When SrTiO3 (Amm2) is calculated with r²SCAN (remark: doubtful), the harmonic average of the effective mass of holes over crystal directions is 1.153 m_e.
We ran r²SCAN on zinc-blende beryllium sulphide (F4̄3m) (+1% biaxial strain in the (001) plane) and found that its harmonic average of the effective mass of holes over crystal directions is 0.511 m_e, its strain energy Es is 1.494 meV/atom and its mean in-plane stress σ∥ (positive = tensile) is 1.714 GPa.
We ran rev-vdW-DF2 on lead carbonate (PbCO₃) (Pmmn) (at 4 GPa) (remark: doubtful) and found that its harmonic average of the effective mass of holes over crystal directions is 2.571 m_e.
We ran r²SCAN+D3(BJ) on cyclododecasulfur (sulphur) (+3% biaxial strain in the (001) plane, other dimensions held) and found that its harmonic average of the effective mass of holes over crystal directions is 1.300 m_e, its strain energy Es is 2.825 meV/atom and its mean in-plane stress σ∥ (positive = tensile) is 0.637 GPa.
We ran r²SCAN on AgAuB₂S₄ (I4̄) and found that its harmonic average of the effective mass of holes over crystal directions is 0.801 m_e.
We ran r²SCAN on orthorhombic-I zirconium dioxide (+1.6% biaxial strain in the (001) plane) and found that its harmonic average of the effective mass of holes over crystal directions is 1.799 m_e and its mean in-plane stress σ∥ (positive = tensile) is 6.382 GPa.
We ran GGA-PBEsol on Zn₄P₆N₁₂S (I4̄3m) (-4.5% uniaxial strain along [111], other dimensions held) (remark: doubtful) and found that its harmonic average of the effective mass of holes over crystal directions is 1.640 m_e.
We ran r²SCAN+D3(BJ) on C₁₆H₃₀Si₂ (P1̄) and found that its harmonic average of the effective mass of holes over crystal directions is 3.055 m_e.
We ran HLE16 on K₂CdSnBr₆ (potassium cadmium tin bromide) (R3) and found that its harmonic average of the effective mass of holes over crystal directions is 1.334 m_e.
When BeCu₂SiS₄ (Aem2) is calculated with r²SCAN+D3(BJ) (remark: doubtful), the harmonic average of the effective mass of holes over crystal directions is 1.105 m_e.
We ran rev-vdW-DF2 on stibnite antimony sulfide and found that its harmonic average of the effective mass of holes over crystal directions is 0.905 m_e.
When 3R-molybdenum disulphide (+3% shear strain between [1-100] and [0001]) is calculated with v2-sregTM, the harmonic average of the effective mass of holes over crystal directions is 0.791 m_e. Measurements on unstrained MoS2 (2H, P63/mmc) find a hole mass of 0.8 m_e (in the basal plane, 20 K, ARPES).